Simulation summary

zinc-blende ZnS, uniaxial strain ∥ [111]: +1.5% by PBE+D3 => computed direct gap Eg,dir 2.281 eV; vs measured: unstrained ZnS (β, F-43m): band gap 3.54 eV (300 K)
wurtzite cadmium telluride [P63mc], at 4.5 gigapascals by DFT (PBEsol) => computed direct gap Eg,dir 0.949 eV; vs measured: CdTe (wurtzite, P63mc): band gap 1.53 eV (nanostructure, micro-photoluminescence)
ZrPdSn [F-43m] by B3PW91 => computed direct gap Eg,dir 1.867 eV
AlSb [F-43m], -3% uniaxial strain along [110] by HSEsol => computed direct gap Eg,dir 2.195 eV; vs measured: unstrained AlSb (F-43m): smallest direct gap 2.22 eV
Li2PdO2 [Immm], uniaxial strain ∥ [010]: -2.25% by DFT (PBEsol) => computed direct gap Eg,dir 1.717 eV
Zn2SeTe [P-4m2], (001) in-plane biaxial strain of -3.6%, no out-of-plane cell relaxation by PBE0@PBE => computed direct gap Eg,dir 2.744 eV; vs measured: unstrained ZnSe0.5Te0.5 (alloy, F-43m): band gap 2.12 eV
vacancy-ordered double perovskite cesium hexachlorogermanate, in the Cs2SnCl6 lattice by HSE06@PBE => computed direct gap Eg,dir 3.573 eV
rhombohedral lanthanum aluminate, at 4.5 gigapascals by HSE06@PBE => computed direct gap Eg,dir 5.892 eV; vs measured: LaAlO3 (R-3c) at ambient pressure: band gap 5.6 eV (single crystal, optical measurement)
rutile MgF2 [P42/mnm], at 6 GPa by HSE06@PBE => computed direct gap Eg,dir 9.672 eV; vs measured: MgF2 (P42/mnm) at ambient pressure: optical gap 11.8 eV (single crystal, approximate one-photon absorption edge)
tetragonal barium peroxide [I4/mmm], under +3% shear between [110] and [001] by HSE06@PBE => computed direct gap Eg,dir 3.950 eV
CdCl2-type cadmium bromide [R-3m] by HSE06@PBE => computed direct gap Eg,dir 3.992 eV; vs measured: optical gap 4.96 eV (lowest exciton absorption band)
B2NP [P-4m2], -0.5% uniaxial strain along [001] by HSE06@PBE => computed direct gap Eg,dir 1.352 eV